Formula & Space group & Case & Functional & Result & observed \\
\hline
Ga4Hf3Sn2O16 & C2/m & - & r2SCAN & shear modulus of elasticity 80 GPa; Young's modulus (Y) 209 GPa & - \\
monoclinic SrMo2O7 (001) surface & P21/c, #14 & - & r2SCAN & surface energy 0.2 J/m² & - \\
NaLiTe & P4/nmm & - & r2SCAN & effective mass of electrons 0.44 mₑ & - \\
orthorhombic Ca2TaNbO4F2 & Ima2, #46 & - & r2SCAN & formation energy from the elements -3.3 eV per atom & - \\
cubic LiCaZn12 & Fm-3c, #226 & spin-orbit: if heavy & phonons alone in r²SCAN, at 300 K & r2SCAN electron-phonon resistivity at room temperature, SOC-corrected where applicable 23.41 μΩ-cm; r2SCAN electron mean free path at room temperature, including any spin-orbit correction 13.7 nm & - \\
hexagonal AlN & P63mc, #186 & - & HSE06 & computed Eg^dir 2.97 eV & AlN (F-43m): smallest direct gap 5.93 eV (film, spectroscopic ellipsometry) \\
tetragonal Hg8Te & P4/m, #83 & - & r²SCAN+rVV10 & average volume per atom 27 Å³ per atom & - \\
rhombohedral Cs4Dy3BiS8 (01-18) surface & R-3m, #166 & - & r2SCAN & surface energy 0.7 J/m² & - \\
rhombohedral NaNbO3 & R3m, #160 & - & r2SCAN & average volume per atom 12 Å³ per atom & NaNbO3 (Pbcm): volume 11.92 Å³/atom (diffraction) \\
orthorhombic AuGe & Cmcm, #63 & - & r2SCAN & bulk modulus 81 GPa & - \\
monoclinic Mn2TiO6 & C2/m, #12 & - & derived from displacements and Berry phases for the dielectric response (r²SCAN) & frequency of the softest polar mode 122 1/cm & - \\
rhombohedral NdLu3Ti4O14 & R32, #155 & - & PBEsol & formation energy from the elements -3.4 eV per atom & - \\